Computed values

According to r²SCAN0, CdBe3S3Se [Pmm2] has a calculated lowest direct bandgap of 4.625 eV.
According to MACE-MPA-0 (machine-learned potential), TiRu2RhAl2 [Cmmm] has a heat of formation of -0.85 eV per atom.
At the MACE-MPA-0 (machine-learned potential) level, CaZnO2 [No. 63] (remark: without LO-TO splitting) shows a top zone-centre optical mode of 566 1/cm.
At the r²SCAN+D3(BJ) level, Hf3TeSe [Cmcm] shows a mean atomic volume of 23.4 Å³/atom.
At the hybrid DFT (HSE06) level, BaSi2 [No. 191] (remark: doubtful: it includes the strain energy of another functional's geometry) shows a ΔE (vs. P-3m1 phase) of 38.21 meV atom⁻¹.
At the DFT-PBEsol level, CsInS2 [R-3m] shows a B0 of 47 GPa.
According to TM, KTaO3 [No. 221] (starting from the Pm-3m structure) has a mean atomic volume of 12.8 Å³/atom. As measured, KTaO3 (Pm-3m) has a volume of 12.69 Å³/atom (298 K, diffraction).
At the HISS level, MgPb3S4 [No. 156] shows a mean atomic volume of 31.0 Å³/atom.
At the PET-MAD-S 1.6 (machine-learned potential) level, V2Al [No. 63] shows a heat of formation of -0.19 eV per atom.
At the DFT-PBEsol level, Ti2Nb3N5 [No. 187] shows a mean atomic volume of 10.2 Å³/atom.
At the PET-MAD-S 1.6 (machine-learned potential) level, LiZrNO [No. 187] shows a shear modulus (VRH average) of 69.20 GPa, a polycrystalline Young's modulus (Hill) of 181.9 GPa, an elastic constant C11 of 232.0 GPa, an elastic constant C12 of 171.2 GPa, an elastic constant C13 of 60.18 GPa and an elastic constant C33 of 429.3 GPa.
At the r²SCAN+SOC level, Cd4HgS5 [I-4m2] shows a mean atomic volume of 25.4 Å³/atom.
At the hybrid DFT (HSE06) level, Pb2C [No. 119] shows a heat of formation of 1.15 eV per atom.
According to PET-OMat-S (machine-learned potential), B2NP [No. 115] (under biaxial strain of +2.4% in the (110) plane, other dimensions fixed) has a total energy per atom referenced to zero strain of 16.75 meV atom⁻¹ and an average in-plane stress (tensile positive) of 12.37 GPa.
At the DFT-PBEsol level, BiScS3 [No. 11] (remark: without LO-TO splitting) shows a top zone-centre optical mode of 338 1/cm.
According to DFT (r2SCAN), B19 MoRh (ε = +2.4% along [010], all other strain components zero) has an average DOS within approximately ±0.2 eV of the Fermi level of 0.796 states/eV per atom, an avg. Fermi velocity vF of 5.025 10⁵ m/s and a σ_uniaxial (tensile > 0) of 11.52 GPa.